We ran PET-OMAD-S (machine-learned potential) on rutile SnO2 (space group P42/mnm) (-3% uniaxial strain along [110]) and found that its average lattice thermal conductivity at 300 K is 33.18 W m⁻¹ K⁻¹, its κph(300 K) perpendicular to the c axis is 28.98 W m⁻¹ K⁻¹, its lattice thermal conductivity in the c direction at 300 K is 41.57 W m⁻¹ K⁻¹ and its average lattice thermal conductivity of the isotopically pure crystal at 300 K is 34.67 W m⁻¹ K⁻¹. As measured, unstrained SnO2 (P42/mnm) has a thermal conductivity of 0.295 W/(cm K) (ceramic, 338.2 K, 98 wt% SnO2, bulk density 6.5 g/cm3) and a thermal conductivity of 98 W/(m K) (along c, 300 K). As measured, unstrained SnO2 (rutile, P42/mnm) has a thermal conductivity of 55 W/(m K) (in the basal plane).
When diamond-cubic Ge (space group Fd-3m) (at 3 GPa) is calculated with PET-OMAD-S (machine-learned potential), the average lattice thermal conductivity at 300 K is 46.25 W m⁻¹ K⁻¹ and the average lattice thermal conductivity of the isotopically pure crystal at 300 K is 51.75 W m⁻¹ K⁻¹. Experiment gives Ge (Fd-3m) at ambient pressure a thermal conductivity of 0.63 W/(cm K), or 63 W/(m K).